Simulation summary

SevenNet-l3i5 (machine-learned potential) run on UFe2Si2 (I4/mmm), +1.5% biaxial strain in the (001) plane finished: volume = 14.7 Å³/atom
MACE-MPA-0 (machine-learned potential) run on LaSiO (R3̄m, rhombohedral) finished: volume = 19.9 Å³/atom
PET-MAD-S 1.6 (machine-learned potential) run on 21R-SiC (R3m, rhombohedral) finished: volume = 10.3 Å³/atom; vs observed: SiC (P3m1): volume 10.35 Å³/atom (diffraction)
r2SCAN run on MoFe₂Ni₅ (I4/mmm, tetragonal) (remark: doubtful) finished: volume = 11.4 Å³/atom
PBEsol run on Cs₃RhF₆ (R3̄, rhombohedral) finished: volume = 21.0 Å³/atom
BLYP run on AlPbSb (P3̄m1, trigonal) finished: volume = 37.2 Å³/atom
r2SCAN run on Fe3Ir (Immm) finished: volume = 12.7 Å³/atom
r2SCAN run on PtCoO2 (R-3m), -3% uniaxial strain along [1-100] finished: volume = 10.1 Å³/atom
r2SCAN run on Hg₅ZnS₄TeSe (Pm, monoclinic), at a pressure of 1 GPa finished: volume = 26.5 Å³/atom
PET-OMat-S (machine-learned potential) run on Mn₂SnPb₃ (Fmm2, orthorhombic), under biaxial strain of +2.4% in the (001) plane finished: volume = 24.0 Å³/atom
LDA run on W3Ru2Ni (P4/mmm) finished: volume = 13.7 Å³/atom
rVV10 run on CH3PbNO (Pnma) finished: volume = 13.9 Å³/atom
HSE06+D3 run on C₂₈H₁₆N₂ (C2/c, monoclinic), at a pressure of 6 GPa finished: volume = 8.1 Å³/atom; vs observed: C28H16N2 (C2/c) at ambient pressure: volume 10.38 Å³/atom (190 K, diffraction)
PBEsol run on Sr4Zr3O10 (I4/mmm), +3% uniaxial strain along [100] finished: volume = 14.9 Å³/atom
SCAN run on NiCuGaAl (F4̄3m, cubic) finished: volume = 12.2 Å³/atom
r²SCAN+SOC run on Ni₈AuInSn₂ (P3m1, trigonal), at a pressure of 16 GPa finished: volume = 12.4 Å³/atom
PBEsol run on NiAu (R3̄m, rhombohedral) finished: volume = 13.9 Å³/atom
r²SCAN+D3(BJ) run on C6H12N2O4 (P-1) finished: volume = 7.9 Å³/atom; vs observed: volume 8.17 Å³/atom (120 K, diffraction)
PET-OMAD-S (machine-learned potential) run on Co₄P₄Se₃S (R3, rhombohedral) finished: volume = 13.7 Å³/atom
MACE-MPA-0+D3(BJ) (machine-learned potential) run on ZnIn₂GeN₄ (I4̄2m, tetragonal) finished: volume = 13.4 Å³/atom
r2SCAN run on Ni₂Cu₃ (Immm, orthorhombic) (remark: doubtful) finished: volume = 11.0 Å³/atom
PET-OMat-S (machine-learned potential) run on ScCr₂Ge₂ (I4/mmm, tetragonal), under biaxial strain of -1% in the (001) plane finished: volume = 15.7 Å³/atom
PBEsol run on HfTaWN₃ (P3m1, trigonal) finished: volume = 10.6 Å³/atom
r²SCAN+D3(BJ) run on BiAsTe₃ (R3m, rhombohedral) finished: volume = 31.3 Å³/atom
PBEsol run on NbZrW2C4 (P2/m) finished: volume = 10.9 Å³/atom
r2SCAN run on DyHO₂ (P2₁/m, monoclinic) finished: volume = 11.1 Å³/atom
r2SCAN run on WMo₁₅ (Pm3̄m, cubic) finished: volume = 15.6 Å³/atom
MS0 run on Mo₆AlSi (P4/mmm, tetragonal) finished: volume = 15.1 Å³/atom
HISS run on Sc₃UCo₆Ge₂ (P3m1, trigonal) finished: volume = 13.7 Å³/atom
r2SCAN run on Mg₃Zn₃S₅Se (P1, triclinic), under uniaxial strain of +2.4% in the [100] direction finished: volume = 21.7 Å³/atom
r2SCAN run on IrGe (Pnma) finished: volume = 15.7 Å³/atom; vs observed: volume 15.37 Å³/atom (diffraction)
LDA run on C14 ZrMn₂ (P6₃/mmc, hexagonal), without spin polarization finished: volume = 13.3 Å³/atom